{"formula": "Ta2PtCu3", "sg": "R-3m", "xc": "hybrid DFT (HSE06)", "DOS near EF (about ±0.2 eV) [states/eV per atom]": 0.592}
{"formula": "Sr2YS3", "sg": "P-3m1", "xc": "OFR2", "DOS near EF (about ±0.2 eV) [states/eV per atom]": 0.251}
{"formula": "PdAgCu", "sg": "P3m1", "xc": "HSEsol+SOC", "DOS near EF (about ±0.2 eV) [states/eV per atom]": 0.285, "⟨vF⟩ [10⁵ m/s]": 10.01}
{"formula": "TiNbCu2", "sg": "P4/mmm", "xc": "r²SCAN+D3(BJ)", "DOS near EF (about ±0.2 eV) [states/eV per atom]": 0.850, "⟨vF⟩ [10⁵ m/s]": 4.489}
{"formula": "ScPd5Sb", "sg": "P4/mmm", "case": "in the ScPd5As lattice", "xc": "DFT (LDA)", "DOS near EF (about ±0.2 eV) [states/eV per atom]": 0.172}
{"formula": "Zn2LaAs2", "sg": "P-3m1", "xc": "DFT-PBEsol", "DOS near EF (about ±0.2 eV) [states/eV per atom]": 0.367, "Voigt–Reuss–Hill shear modulus [GPa]": 30.32, "Young's modulus E in the Hill approximation [GPa]": 80.35, "elastic modulus C11 [GPa]": 117.0, "elastic modulus C12 [GPa]": 46.01, "elastic modulus C13 [GPa]": 62.06}
{"formula": "Ni2Ga", "sg": "I4/mcm", "case": "under an applied pressure of 8 GPa", "xc": "DFT (r2SCAN)", "DOS near EF (about ±0.2 eV) [states/eV per atom]": 0.659}
{"formula": "V2MoIr", "sg": "P4/mmm", "xc": "r²SCAN+SOC", "DOS near EF (about ±0.2 eV) [states/eV per atom]": 1.034, "⟨vF⟩ [10⁵ m/s]": 3.097}
{"formula": "Sc2Zn2Sn", "sg": "Cmmm", "xc": "DFT (r2SCAN)", "DOS near EF (about ±0.2 eV) [states/eV per atom]": 0.801, "ħω_p (directional average) [eV]": 4.203, "orientationally averaged ρλ figure of merit [10⁻¹⁶ Ω m²]": 12.67}
{"formula": "Y2N", "sg": "R-3m", "xc": "MVS", "DOS near EF (about ±0.2 eV) [states/eV per atom]": 0.752}
{"formula": "AuCuZn4", "sg": "C2/m", "xc": "r²SCAN+D3(BJ)-ATM", "DOS near EF (about ±0.2 eV) [states/eV per atom]": 0.218}
{"formula": "Ca6PtAg", "sg": "Amm2", "case": "uniaxial strain ∥ [010]: +0.75%", "xc": "DFT (r2SCAN)", "DOS near EF (about ±0.2 eV) [states/eV per atom]": 0.708, "elastic strain energy [meV/atom]": 0.102, "applied uniaxial stress (σ > 0 for tension) [GPa]": 0.205}
{"formula": "metallic rhodium (Rh)", "sg": "P63/mmc", "case": "-2% isotropic strain within the (0001) plane", "xc": "DFT (r2SCAN)", "DOS near EF (about ±0.2 eV) [states/eV per atom]": 1.368, "ħω_p (directional average) [eV]": 8.732, "bare in-plane plasma frequency ωp,ab [eV]": 8.669, "intraband plasma frequency ωp (E ∥ c) [eV]": 8.857, "orientationally averaged ρλ figure of merit [10⁻¹⁶ Ω m²]": 3.855, "in-plane ρ0 × λ (⊥ c) [10⁻¹⁶ Ω m²]": 4.241, "measured": "Rh (Fm-3m): product of resistivity and mean free path 4.5 10⁻¹⁶ Ω m² (film, by Fuchs' model, Fuchs-Sondheimer fit of resistivity against thickness); unstrained Rh (Fm-3m): plasma energy 4.16 eV (from infrared Drude fit, optical)"}
{"formula": "Ca6Al2N", "sg": "C2/m", "xc": "DFT-PBEsol", "DOS near EF (about ±0.2 eV) [states/eV per atom]": 1.108}
{"formula": "Mg2ScPt3", "sg": "P4/mmm", "xc": "HSE12", "DOS near EF (about ±0.2 eV) [states/eV per atom]": 0.211}
{"formula": "NiCu4", "sg": "I4/m", "case": "in the TiCu4 lattice", "xc": "hybrid DFT (HSE06)", "DOS near EF (about ±0.2 eV) [states/eV per atom]": 0.306}
{"formula": "CaAlIn5", "sg": "P4/mmm", "xc": "vdW-DF", "DOS near EF (about ±0.2 eV) [states/eV per atom]": 0.369}
{"formula": "SrAg2SnGe", "sg": "Imm2", "xc": "optB88-vdW", "DOS near EF (about ±0.2 eV) [states/eV per atom]": 0.281}
{"formula": "Lu2Pd2Si", "sg": "Immm", "xc": "hybrid DFT (HSE06)", "remark": "doubtful", "DOS near EF (about ±0.2 eV) [states/eV per atom]": 0.457}
{"formula": "Sr2Mn2OSe2F2", "sg": "I4/mmm", "case": "at 12 GPa", "xc": "DFT-PBEsol", "remark": "doubtful", "DOS near EF (about ±0.2 eV) [states/eV per atom]": 0.423}
{"formula": "TaRuAgCu", "sg": "Pmmm", "xc": "DFT (r2SCAN)", "DOS near EF (about ±0.2 eV) [states/eV per atom]": 0.712, "⟨vF⟩ [10⁵ m/s]": 3.414, "ħω_p (directional average) [eV]": 4.613, "orientationally averaged ρλ figure of merit [10⁻¹⁶ Ω m²]": 10.50}
{"formula": "Ti2TaNbN4", "sg": "I4/mmm", "xc": "DFT (LDA)", "DOS near EF (about ±0.2 eV) [states/eV per atom]": 0.434}
{"formula": "In8SnPb", "sg": "C2/m", "case": "-1.6% isotropic strain within the (010) plane", "xc": "HSE12s", "DOS near EF (about ±0.2 eV) [states/eV per atom]": 0.406, "direction-averaged in-plane stress σip (positive for tension) [GPa]": -0.869}
{"formula": "LaPtGe3", "sg": "I4mm", "xc": "DFT (r2SCAN)", "DOS near EF (about ±0.2 eV) [states/eV per atom]": 0.256}